First-principles data

We ran DFT-PBE on Cu2InScO4 (space group P-3m1) and found that its bulk elastic modulus is 128 GPa.
When rhombohedral PbCdS₂ (space group #166) (on the lattice of PbZnS2) is calculated with PET-MAD-S 1.6 (machine-learned potential), the bulk elastic modulus is 100 GPa.
We ran GFN1-xTB (tight binding) on TaNb3Se8 (space group P2/m) and found that its bulk elastic modulus is 55 GPa.
When TbN (space group Fm-3m) is calculated with DFT-PBE, the bulk elastic modulus is 143 GPa. As measured, it has a bulk modulus of 176 GPa (high-pressure X-ray powder diffraction to 43 GPa).